First-principles data

rev-vdW-DF2 predicts that Ta3MoSe8 (Imm2) (-1% uniaxial strain along [100]) has a volume of 21.6 A^3/atom.

MACE-MPA-0 (machine-learned potential) predicts that GaHf6As2 (P3) has a volume of 19.1 A^3/atom.

hybrid DFT (HSE06) predicts that InBi (P-6m2) (remark: doubtful: it relaxed to a cell whose proportions differ from the given one's by over 8%) has a volume of 29.2 A^3/atom. When InBi (P4/nmm) is measured, the volume is 29.88 Å³/atom (diffraction).

DFT (PBEsol) predicts that TaZr3C4 (Pm-3m) has a volume of 12.2 A^3/atom.

PET-OMat-S (machine-learned potential) predicts that Pt2LaSrP2 (P-3m1) has a volume of 21.9 A^3/atom.

DFT (PBEsol) gives Al4Sc2InN7 (R3m) (-1% biaxial strain in the (0001) plane) a volume of 12.0 A^3/atom.

DFT (r2SCAN) predicts that ordered SrPdSi0.5Ge2.5 (Amm2) has a volume of 20.3 A^3/atom.

DFT (r2SCAN) gives VTiHf2O8 (Pmm2) (at 4.5 GPa) a volume of 12.2 A^3/atom.

DFT (PBEsol) gives chalcopyrite AgGaS2 (I-42d) (-1.6% biaxial strain in the (100) plane) a volume of 20.7 A^3/atom. Measurements on unstrained AgGaS2 (I-42d) find a volume of 21.30 Å³/atom (diffraction).

DFT (PBEsol) gives Nb4AgCu3O12 (P1) a volume of 11.1 A^3/atom.

DFT (r2SCAN) predicts that InCaI3 (R3m) has a volume of 47.7 A^3/atom.

PET-OMat-S (machine-learned potential) gives Zn4NaAs3 (R-3m) (+0.8% uniaxial strain along [11-20]) a volume of 21.2 A^3/atom. Experiment gives unstrained Zn4NaAs3 (R-3m) a volume of 20.61 Å³/atom (200 K, diffraction).

TM gives Au2Ag3Pd5Mg2 (Cm) (at 2.5 GPa) a volume of 15.5 A^3/atom.

DFT (r2SCAN) predicts that CaB2S4 (I4/m) has a volume of 18.7 A^3/atom.

DFT (PBEsol) gives AgCo (R-3m) (spins alternating (10-11) planes) a volume of 13.7 A^3/atom.

PET-OMat-S (machine-learned potential) gives Sn2CuNi8Ag (P3m1) a volume of 12.9 A^3/atom.

PET-OMat-S (machine-learned potential) gives Pd2CuGa (P4/mmm) a volume of 14.2 A^3/atom.

DFT (r2SCAN) gives Ni9Pd2Co (P4/mmm) a volume of 11.4 A^3/atom.

DFT (PBEsol) predicts that Zn3Mg3S2Se4 (P3m1) has a volume of 23.1 A^3/atom.

DFT (PBEsol) gives IrCu6 (R-3m) a volume of 11.9 A^3/atom.

DFT (r2SCAN) predicts that PtLa4O8 (Cmmm) (at 3 GPa) has a volume of 14.2 A^3/atom.

PET-OMAD-S (machine-learned potential) predicts that WBa2O5 (Pnma) has a volume of 15.1 A^3/atom.

PET-OMat-S (machine-learned potential) gives ordered BeHg0.5Zn0.5Se0.5Te1.5 (Pmm2) a volume of 26.1 A^3/atom.

SevenNet-0 (machine-learned potential) gives Al3RuW2 (R-3m) a volume of 14.7 A^3/atom.

PET-OMat-S (machine-learned potential) gives Ru8Ta (I4/mmm) (+0.5% uniaxial strain along [001]) a volume of 14.3 A^3/atom.

DFT (PBEsol) gives Pt3CuIr4 (Fmm2) a volume of 14.2 A^3/atom.

DFT (PBEsol) gives InPbCsCl6 (P312) (-0.75% biaxial strain in the (0001) plane) a volume of 35.9 A^3/atom.

SevenNet-l3i5 (machine-learned potential) gives ScFeCo (Imma) a volume of 13.7 A^3/atom.

r2SCAN+rVV10 predicts that C24H15F6O8NS8 (P-1) has a volume of 10.3 A^3/atom.

PET-OMat-S (machine-learned potential) gives Tl2BeSiTe4 (Fmm2) a volume of 30.5 A^3/atom.

PET-OMat-S (machine-learned potential) gives Sc2IrCo (Fm-3m) a volume of 16.1 A^3/atom.

DFT (r2SCAN) predicts that Ba2Li6In (P-3m1) (-3% uniaxial strain along [0001]) has a volume of 29.2 A^3/atom.